Calculated properties

Sb2S3 (space group C2/m), (001) surface, ending in S over S and Sb, from the bulk band edges | r2SCAN+rVV10 | electron affinity 4.8 eV
MgAs₂(211) surface (space group #98), terminated by half a layer of As, with Mg beneath, from the bulk band edges | HSE06 | electron affinity 4.2 eV
MnCsF₄(001) surface (space group #85), terminated by half a layer of Cs, with Cs beneath, from the bulk band edges | HSE06 | electron affinity 2.2 eV
RbYO2 (space group R-3m), (10-11) surface, ending in half a plane of Rb over O, from the bulk band edges | r2SCAN | electron affinity -1.0 eV
rock-salt calcium selenide(100) surface (space group #225), CaSe-terminated, with CaSe beneath, from the bulk band edges | r2SCAN+rVV10 | electron affinity 2.5 eV [experimental value: CaSe (Fm-3m): electron affinity 2.32 eV (temperature dependence of conductivity and thermionic emission)]
RhEuSr₃O₆(022̄1) surface (space group #167), O-terminated, with SrEuO (out of SrEuO₂) and O beneath, from the bulk band edges | r2SCAN | electron affinity 2.9 eV
CoNa₆Se₄(112̄0) surface (space group #186), terminated by Na (out of NaSe), with Se (out of NaSe) and Na beneath, from the bulk band edges | r2SCAN | electron affinity 1.7 eV
GeS (space group P4/nmm), (100) surface, ending in GeS over GeS, from the bulk band edges | r2SCAN+rVV10 | electron affinity 4.1 eV [experimental value: GeS (Pnma): electron affinity 4.11 eV (photoemission ionisation energy minus band gap)]